Calculated properties

With LDA, we obtain for B2 AuMg [No. 221] a density of states within about 0.4 eV of the Fermi level of 0.281 states/eV per atom.
Calculations on CsCl-type AlCo(110) surface (7.9 Å film) with r²SCAN yield a density of states within about 0.2 eV of the Fermi level of 0.577 states/eV per atom.
With PBEsol, we obtain for scheelite-type PbWO4 [I41/a] a volume of 14.8 Å³/atom. As measured, it has a volume of 14.87 Å³/atom (1 K, diffraction).
With PBE+D3(BJ), we obtain for arsenic replacing selenium (AsSe) in Ga2SeS [No. 187] (1 in 8) a lattice constant a of 3.723 Å, a lattice constant c of 15.22 Å, a mean distance from the doped site to its 3 nearest neighbours of 2.404 Å and a change in volume per atom of -1.180 %.
Calculations on a neutral zinc antisite on the tellurium site (ZnTe) (next to 1 Cd and 3 Zn) in ZnCdTe2 [No. 156] (36-atom cell) with r2SCANh yield a computed gap between filled and empty levels of 0.918 eV, a net spin moment of the cell of 2 μB and a largest spin moment on one atom of 0.203 μB.
Calculations on SiO2(110) surface [No. 82] (18.8 Å film) with PBE0@PBE yield an ionization energy of 9.92 eV. As measured, SiO2 (amorphous) has an ionisation energy of 9.4 eV.
With PET-OMat-S (machine-learned potential), we obtain for Au9HgSn2 [C2] (remark: without LO-TO splitting) a top optical phonon of 131 cm-1.
Calculations on scandium replacing hafnium (ScHf) in NbHfS4 [No. 164] (1 in 4) with PBEsol (remark: doubtful: it includes the strain energy of another functional's geometry) yield a substitution energy of 0.17 eV.
With PBE, we obtain for the neutral nickel vacancy (VNi) in Al3Ni2Co [No. 164] (36-atom cell, from the pure elements) (remark: doubtful: it includes the strain energy of another functional's geometry) a defect formation energy of 0.90 eV.
With vdW-DF-C09, we obtain for the neutral silicon vacancy (VSi) (site 2 of 5) in SnSi5 [No. 164] (36-atom cell) a density of states within about 0.4 eV of the Fermi level of 0.185 states/eV per atom.
With HSE06@PBE, we obtain for AlGaInN3(001) surface [No. 4] (4.9 Å film) an electron affinity of 4.11 eV.
With HSE06@PBE, we obtain for a sheet of HfZrS4 [C2/m] (1 layer) a computed band gap of 2.20 eV.
With PBE, we obtain for the (010) surface of LiPbOI [C2/m] (8.1 Å film) a surface energy of 0.19 J/m2.
With revPBE, we obtain for Si2CGe(11-20) surface [No. 160] (5.0 Å film) (remark: doubtful: it includes the strain energy of another functional's geometry) a surface energy of 0.47 J/m2.
Calculations on a 2D slab of BN [No. 42] (2 layers) with rSCAN yield an ionization energy of 6.05 eV.
With optB88-vdW, we obtain for a 2D slab of ε-InSe (3 layers) a computed band gap of 0.61 eV. Experiment gives InSe (P-6m2) an optical gap of 1.9 eV (film, 2 layers, 300 K, photoluminescence).
With r2SCAN+D3(BJ), we obtain for bromine replacing sulfur (BrS) (next to 2 Pd and 1 Pt) in PdPtTe2S2 [No. 6] (1 in 8) (remark: doubtful: the cell's symmetry or starting geometry may have kept it from a lower structure) a lattice constant a of 4.978 Å, a lattice constant b of 3.824 Å, a lattice constant c of 6.661 Å, a mean distance from the doped site to its 3 nearest neighbours of 2.693 Å and a change in volume per atom of 2.935 %.
Calculations on ScCsBr2Cl [No. 123] with PBEsol yield a computed band gap of 0.00 eV.
Calculations on tellurium replacing selenium (TeSe) (site 1 of 2) in GaIn3Se2S2 [No. 156] (1 in 8) with HSE06@PBE yield a computed widest gap near the Fermi level of 1.026 eV and a computed gap between filled and empty levels of 1.026 eV.
With HSE06, we obtain for SiH [No. 164] a computed widest gap near the Fermi level of 2.932 eV and a computed gap between filled and empty levels of 2.932 eV.
Calculations on ScLa [No. 51] with PET-OMat-S (machine-learned potential) (remark: doubtful: the cell and its end members may not have kept one structure) yield an energy of mixing from Sc and La in the P63/mmc structure of 48.12 meV/atom.
With r²SCAN, we obtain for the (11-20) surface of Ni3CuSn2 [P-6m2] (4.3 Å film) a work function of 4.53 eV.
Calculations on the neutral thallium vacancy (VTl) in TlCu2Te2 [No. 139] (25-atom cell) with PBEsol yield a mean outward shift of the defect site's first shell of neighbours of -0.013 Å and a largest shift of a host atom of 0.091 Å.
With PBE+D3(BJ), we obtain for a 2D slab of MoW2S4Se2 [No. 8] (2 layers) a cleavage energy of 0.59 J/m2.